Calculated properties

UHg$_2$O$_4$ [R$\bar{3}$m] by r²SCAN+rVV10 → theoretical band gap 1.73 eV
HfGeTe$_4$ [Cmc2$_1$] by G0W0 with spin-orbit coupling → theoretical band gap 0.74 eV [expt.: band gap 0.6 eV (UV-vis-NIR absorption)]
Be4AlAsSe4 [I-4] by DFT-HSE06 → theoretical band gap 2.78 eV
BeZn$_3$Li$_4$N$_4$ [P$\bar{4}$3m] by DFT-HSE06 → theoretical band gap 2.84 eV
ZrCuLiS$_3$ [P2$_1$/m] by DFT-HSE06 → theoretical band gap 1.55 eV
TaInTl$_2$Te$_4$ [I$\bar{4}$2m] by DFT-HSE06 → theoretical band gap 1.60 eV
Ni$_2$Lu$_2$I [P6$_3$/mmc] by r²SCAN+rVV10 → theoretical band gap 0.00 eV
GaNaCs$_2$I$_6$ [I4/m] by r²SCAN+rVV10 → theoretical band gap 0.91 eV
TlPbTe2F2 [P4mm] by r²SCAN+rVV10 → theoretical band gap 0.00 eV
HoAlSiO [P4/nmm] by DFT-PBEsol (remark: 4f levels left out) → theoretical band gap 0.00 eV
CaLa2O3Te [C2/m] by DFT-r2SCAN → theoretical band gap 2.64 eV
HgCsP [Cmcm] by r²SCAN+rVV10 → theoretical band gap 0.63 eV
monoclinic Zn3AsBr3 [#6] by DD-RSH-CAM with spin-orbit coupling → theoretical band gap 2.98 eV
BeLiSi$_2$P [P3m1] by DFT-HSE06 → theoretical band gap 0.00 eV
Cs2S2O3·H2O [C2/m] by DFT-HSE06 → theoretical band gap 5.59 eV
TiGeTe$_4$ [Cmc2$_1$] by DFT-HSE06 → theoretical band gap 0.77 eV